First-principles data

Calculations on LaHf2Ga2 (I4/mmm) with PET-OMat-S (machine-learned potential) yield a C44 of 44.44 GPa, a ν_VRH of 0.339, a longitudinal sound velocity vl (polycrystalline) of 3.522 km/s, a polycrystalline shear wave velocity of 1.739 km/s and a Debye temperature (elastic) of 203.1 K.
Calculations on TiCr2 (Fd-3m) (-1.5% biaxial strain parallel to (001)) with HSEsol yield a cell volume per atom of 12.5 Å^3/atom. In the lab, unstrained TiCr2 (P63/mmc) shows a volume of 14.05 Å³/atom (diffraction).
Calculations on SrCo2O3 (Cmmm) with CHGNet 0.3.0 (machine-learned potential) (remark: doubtful: it relaxed to a cell whose proportions differ from the given one's by over 8%) yield a bulk modulus B0 of 57 GPa.
Calculations on KAg3TiSe4 (P-43m) with DFT (PBEsol) yield a min. optical phonon freq. at Γ (imag. as negative) of 37.74 cm⁻¹, an average electronic part of the relative permittivity of 5.850, an orientationally averaged refractive index in the long-wavelength limit of 2.419 and a birefringence (ne − no) of 0.000.
With r2SCAN meta-GGA, we obtain for CuS (copper(II) sulphide) (P63mc) (-1.2% biaxial strain parallel to (0001)) a perpendicular strain ε⊥ along the (0001) normal of 1.266 %.
With DFT (PBEsol), we obtain for Ti3Zn2In (Cmmm) an average DOS within approximately ±0.2 eV of the Fermi level of 1.030 states/eV per atom, a G_VRH of 50.07 GPa, an E_VRH of 131.3 GPa, a largest on-site spin moment of 0.076 Bohr magnetons, a ν_VRH of 0.311 and a longitudinal sound velocity vl (polycrystalline) of 5.218 km/s.
Calculations on InScY4Sb6 (Cm) with DFT (PBEsol) yield a formation energy from the elements of -0.66 eV atom⁻¹.
With DFT (PBEsol), we obtain for HfZrMoNi (P4mm) a cell volume per atom of 16.8 Å^3/atom.
Calculations on rhombohedral perovskite LaCuO3 with DFT (PBEsol) yield an average DOS within approximately ±0.2 eV of the Fermi level of 0.264 states/eV per atom.
Calculations on SrSnN2 (I-42d) with DFT (PBEsol) yield a cell volume per atom of 16.7 Å^3/atom.
With DFT (PBEsol), we obtain for Cd2HfSnO6 (R3) (+3% biaxial strain parallel to (0001)) (remark: without LO-TO splitting) a highest optical phonon frequency at Γ of 692 cm⁻¹.
With r2SCAN meta-GGA, we obtain for CoPtCu10 (C2/m) (at 6 GPa) a cell volume per atom of 11.5 Å^3/atom.
With DFT (PBEsol), we obtain for Sc3Bi2AgSe8 (R3m) (remark: doubtful) a CBM effective mass of 1.08 m_e.
With DFT (PBEsol), we obtain for Ca2Cu2Ge2C (C2/m) a min. optical phonon freq. at Γ (imag. as negative) of 82.66 cm⁻¹.
Calculations on Ag3SO4F (P-43m) (-3% strain along the [110] axis, no transverse cell relaxation) with HSE06 hybrid DFT (remark: without LO-TO splitting) yield a highest optical phonon frequency at Γ of 1103 cm⁻¹.
Calculations on BaLa2Se3 (P-3m1) (shear strain of +2.4% between the [11-20] and [0001] directions) with HSE06 hybrid DFT yield an average DOS within approximately ±0.2 eV of the Fermi level of 0.313 states/eV per atom, a strain energy of 2.581 meV/atom and a shear stress of 1.134 GPa.